First-principles data

[PET-MAD-S 1.6 (machine-learned potential)] BaSrBi [No. 139]: average volume per atom = 41 Å3/atom
[DFT-PBEsol] In3GaSb2P2 [Cmm2]: average volume per atom = 28 Å3/atom
[PET-OMat-S (machine-learned potential)] TiTaSiGe [Pmmn]: average volume per atom = 16 Å3/atom
[DFT-PBEsol] Si3GeN4O2 [P1]: average volume per atom = 12 Å3/atom
[DFT-PBEsol] HfTaRu2O8 [No. 12] (remark: doubtful): average volume per atom = 11 Å3/atom
[DFT-r2SCAN] corundum-type gallium oxide: average volume per atom = 10 Å3/atom [experiment: Ga2O3 (C2/m): volume = 10.44 Å³/atom (273 K, diffraction)]
[DFT-PBE] PdNi3Ge2Si2 [Pm]: average volume per atom = 14 Å3/atom
[rev-vdW-DF2] PbSb2Te4 [No. 166]: average volume per atom = 33 Å3/atom
[DFT-r2SCAN] D0a NbNi3: average volume per atom = 12 Å3/atom [experiment: volume = 12.32 Å³/atom (diffraction)]
[SevenNet-0 (machine-learned potential)] PdCo3Ni3AgIn4 [No. 6]: average volume per atom = 17 Å3/atom
[MACE-MPA-0 (machine-learned potential)] PtNiAl3 [No. 156]: average volume per atom = 15 Å3/atom
[PET-OMat-S+D3(BJ) (machine-learned potential)] Sc2InAl3N6 [No. 157]: average volume per atom = 13 Å3/atom
[DFT-PBEsol] Ti2Al2CN [No. 44]: average volume per atom = 12 Å3/atom
[SevenNet-0 (machine-learned potential)] PdNiSi2 [No. 31] (remark: doubtful: it relaxed to a cell whose proportions differ from the given one's by over 8%): average volume per atom = 14 Å3/atom
[DFT-PBEsol] Ga3AlN4 [Pm]: average volume per atom = 12 Å3/atom
[MACE-MPA-0 (machine-learned potential)] Pt3Zn2Ni [No. 12]: average volume per atom = 14 Å3/atom
[PET-MAD-S 1.6 (machine-learned potential)] Li7Mg [No. 229]: average volume per atom = 21 Å3/atom
[PBE+D3(BJ)] 1T-TiSe2 [P-3m1]: average volume per atom = 21 Å3/atom [experiment: volume = 21.80 Å³/atom (diffraction)]
[PET-MAD-S 1.6+D3(BJ) (machine-learned potential)] ordered Hf0.5Zr0.5S1.5Se0.5 [No. 6]: average volume per atom = 23 Å3/atom
[SevenNet-l3i5 (machine-learned potential)] Ge2HfSiN4O2 [P1]: average volume per atom = 15 Å3/atom
[DFT-PBEsol] InGa2As3 [Cm]: average volume per atom = 24 Å3/atom
[DFT-PBEsol] Ca3SnTa4O14 [No. 166]: average volume per atom = 13 Å3/atom
[DFT-PBEsol] β-Si3N4 [P63/m]: average volume per atom = 11 Å3/atom [experiment: volume = 10.39 Å³/atom (200 K, diffraction)]
[PET-MAD-S 1.6+D3(BJ) (machine-learned potential)] ordered Sb2S1.5Se1.5 [No. 10]: average volume per atom = 26 Å3/atom
[PET-OMat-S (machine-learned potential)] TaNiAl2 [No. 119]: average volume per atom = 15 Å3/atom
[DFT-PBEsol] ordered Cd0.8Zn0.2S0.6Se0.4 [No. 44]: average volume per atom = 25 Å3/atom
[DFT-PBE] Si2GeO6 [No. 21]: average volume per atom = 15 Å3/atom
[DFT-PBE] Sc2GeSiO7 [No. 8]: average volume per atom = 12 Å3/atom
[rev-vdW-DF2] ordered Hf0.5Zr0.5S0.5Se1.5 [No. 12]: average volume per atom = 24 Å3/atom
[DFT-PBEsol] ordered PbS0.25Se0.75 [No. 123]: average volume per atom = 28 Å3/atom
[DFT-PBE] ZrSnSe4 [No. 74]: average volume per atom = 28 Å3/atom
[DFT-PBEsol] TiTa2Al9 [No. 12]: average volume per atom = 16 Å3/atom